formula & symmetry & case & theory & result & measured \\
\hline
CoCd2Ga2 & No. 141 & - & GGA-PBE & a-axis lattice constant 4.309 Å; unit-cell edge length c 20.12 Å & - \\
Mn2Ir5ZnP2 & No. 55 & - & GGA-PBE & a-axis lattice constant 9.159 Å; cell parameter along the b axis 9.190 Å; unit-cell edge length c 3.436 Å & - \\
Lu3Co6Ge2 & No. 229 & - & GGA-PBE & a-axis lattice constant 8.715 Å & - \\
ZnN4H8Br2 & C2/m & +1% biaxial strain in the (001) plane & r²SCAN & a-axis lattice constant 9.402 Å; cell parameter along the b axis 8.340 Å; unit-cell edge length c 4.169 Å; ρ_calc 3.057 g/cm^3; average distance from each atom to its closest neighbor 1.300 Å; shortest center-to-vertex distance in the Br coordination polyhedron 2.524 Å & - \\
MoGeSi & No. 107 & -0.75% biaxial strain in the (001) plane & GGA-PBEsol & a-axis lattice constant 3.221 Å; unit-cell edge length c 8.037 Å; ρ_calc 7.834 g/cm^3; average distance from each atom to its closest neighbor 2.613 Å; shortest center-to-vertex distance in the Mo coordination polyhedron 2.607 Å; maximum first-shell Mo–neighbour separation r_max 2.749 Å & - \\
Hf2Ti3N5 & No. 12 & -1.6% biaxial strain in the (001) plane & GGA-PBEsol & a-axis lattice constant 9.991 Å; cell parameter along the b axis 3.023 Å; unit-cell edge length c 7.567 Å; ρ_calc 9.496 g/cm^3; average distance from each atom to its closest neighbor 2.114 Å; shortest center-to-vertex distance in the Ti coordination polyhedron 2.086 Å & - \\
WZ indium phosphide & - & - & LDA & a-axis lattice constant 4.115 Å; unit-cell edge length c 6.759 Å; ρ_calc 4.885 g/cm^3; average distance from each atom to its closest neighbor 2.523 Å & InP (P63mc): a = 4.142, c = 6.801 Å (nanostructure, X-ray diffraction); InP (zincblende, F-43m): density 4810 kg/m³ (298 K) \\
lead tetrafluoride & No. 139 & at 2 GPa & PBE+D3(BJ) & a-axis lattice constant 4.300 Å; unit-cell edge length c 7.762 Å; ρ_calc 6.551 g/cm^3; average distance from each atom to its closest neighbor 2.049 Å; maximum first-shell F–neighbour separation r_max 2.150 Å; relative volume change -6.881 % & PbF4 (I4/mmm) at ambient pressure: a = 4.247, c = 8.028 Å, density 6.7 g/cm³ \\